According to MACE-MPA-0 (machine-learned potential), aurous chloride [I4_1/amd] has a V/N of 29 Å3/atom.
At the PBE+D3(BJ) level, Zn4S3O [P3m1] (+2% biaxial strain in the (0001) plane) shows a V/N of 18 Å3/atom.
At the LDA level, ordered SnS0.75Se0.25 [Imm2] (uniaxial strain ∥ [100]: -2%) shows a V/N of 23 Å3/atom.
At the SevenNet-0+D3(BJ) (machine-learned potential) level, rubidium fluoroborate [Cmcm] shows a V/N of 18 Å3/atom. When RbBF4 (Pnma) is measured, the volume is 15.61 Å³/atom (diffraction).